Simulation summary

When tetragonal magnesium oxide (#136) ([001] axis strained uniaxially by -1%) is calculated with rigid-ion Morse (force field), the mean atomic volume is 12.6 Å^3/atom. When unstrained MgO (Fm-3m) is measured, the volume is 9.31 Å³/atom (296 K, diffraction).
We ran vdW-DF-C09 on cotunnite-type lead(II) fluoride and found that its mean atomic volume is 15.6 Å^3/atom. In the lab, PbF2 (Pnma) shows a volume of 15.91 Å³/atom (diffraction).
When HgZn3Se2Te2 (P3m1) is calculated with PBEsol+U, the mean atomic volume is 26.2 Å^3/atom.
We ran DFT (PBE) on cubic Zr₃Ni₃C (#227) and found that its mean atomic volume is 14.7 Å^3/atom.
When trigonal ordered AlSe₀.₅S₀.₅ (#156) is calculated with PBE+D3(BJ), the mean atomic volume is 22.9 Å^3/atom.
When CdHg5Te6 (C2) (+2% biaxial strain in the (001) plane) is calculated with DFT (PBE), the mean atomic volume is 34.7 Å^3/atom.
We ran PET-OMAD-S (machine-learned potential) on γ-germanium nitride (#227) ([110] axis strained uniaxially by -1%) and found that its mean atomic volume is 9.9 Å^3/atom.
When tetragonal KZn₂Al₂ (#139) is calculated with PET-OMat-S (machine-learned potential) (remark: doubtful: it relaxed to a cell whose proportions differ from the given one's by over 8%), the mean atomic volume is 22.8 Å^3/atom.
When orthorhombic YScAl₂N₄ (#25) (ordered Pmm2 structure with 62% unlike-atom pairs) is calculated with DFT (PBEsol), the mean atomic volume is 11.5 Å^3/atom.
We ran PBE+D3(BJ) on AlB3N4 (P-6m2) (at 0.5 GPa) and found that its mean atomic volume is 10.5 Å^3/atom.
When rutile HfO2 (P42/mnm) (+1% uniaxial strain along [110]) is calculated with DFT (PBEsol), the mean atomic volume is 12.6 Å^3/atom. Experiment gives unstrained HfO2 (P21/c) a volume of 11.53 Å³/atom (diffraction).
When cubic calcium disilicide (#213) is calculated with MACE-MPA-0 (machine-learned potential), the mean atomic volume is 21.4 Å^3/atom. When CaSi2 (P-3m1) is measured, the volume is 22.25 Å³/atom (diffraction).